compound & symmetry & system & method & remark & result & experimental value \\
\hline
Cu$_{4}$PtTa & #216 & - & DFT-HSE06 & - & computed E$_{gap}$ 0.00 eV & - \\
ordered In$_{0.5}$Ga$_{0.5}$Te & #140 & under uniaxial strain of -0.5% in the [100] direction & DFT-r2SCAN & doubtful: differences from other cells or methods may come from unequal k-meshes, smearings or other settings & lowest zone-center optical phonon frequency (negative if imaginary) -36.41 cm^-1 & - \\
rocksalt cadmium selenide & - & -2% equibiaxial strain in (001) & DFT-PBEsol & - & density of states within about 0.2 eV of the Fermi energy 0.252 states/eV per atom; mean Fermi speed 4.411 10⁵ m/s; free-carrier plasma energy averaged over all directions 2.372 eV; ħω_p,ab 2.568 eV; free-carrier plasma energy in the c direction 1.923 eV; product of resistivity and electron mean free path, averaged over directions 44.94 10⁻¹⁶ Ω m² & - \\
GeBr$_{4}$ (germanium tetrabromide) & #121 & - & HSE06+D3 & - & mean atomic volume 39.0 Å³/atom & GeBr4 (P21/c): volume = 34.68 Å³/atom (93 K, diffraction) \\
Fe5Ge & C2/m & - & DFT-r2SCAN & doubtful & frequency of the highest optical mode at Γ in the computed cell 299.5 cm^-1 & - \\
Ca2Li3Ga & Cm & - & DFT-r2SCAN & - & formation enthalpy -0.17 eV/atom & - \\
AuSrBaAs & #216 & - & DFT-r2SCAN & - & D$_{calc}$ 6.931 g/cm3; average nearest-neighbor distance ⟨d$_{NN}$⟩ 3.381 Å; unit-cell parameter a 7.808 Å; mean As-site bond distance (CN = 8) 3.381 Å & - \\
K2NiF4-type Ca2SiO4 & I4/mmm & +1% biaxial strain in the (100) plane & DFT-r2SCAN & - & E(ε) − E(0) 1.972 meV atom⁻¹; direction-averaged in-plane stress σ$_{ip}$ (positive for tension) 3.251 GPa & - \\
ordered GeS$_{0.5}$Te$_{0.5}$ & #160 & under 2 GPa pressure & DFT-r2SCAN & - & computed E$_{gap}$ 0.53 eV & - \\
ordered K$_{1.5}$Na$_{0.5}$N$_{2}$Br & #8 & - & DFT-PBEsol & - & density of states within about 0.2 eV of the Fermi energy 0.558 states/eV per atom; shear modulus (VRH average) 8.78 GPa; VRH Young's modulus 22.58 GPa; Poisson's ratio (Voigt–Reuss–Hill average) 0.285; polycrystalline P-wave velocity 3.389 km/s; transverse acoustic velocity v$_{T}$ in polycrystalline form 1.857 km/s & - \\
ordered Ga$_{0.25}$Al$_{0.75}$As & #8 & - & PET-OMAD-S (machine-learned potential) & - & Debye temperature derived from elastic moduli 342.9 K & - \\
Nb2Mn & I4/mcm & - & MS0 & - & density of states within about 0.4 eV of the Fermi energy 1.018 states/eV per atom; spin polarisation in the vicinity of the Fermi level -8.49 %; largest on-site spin moment 1.597 μB & - \\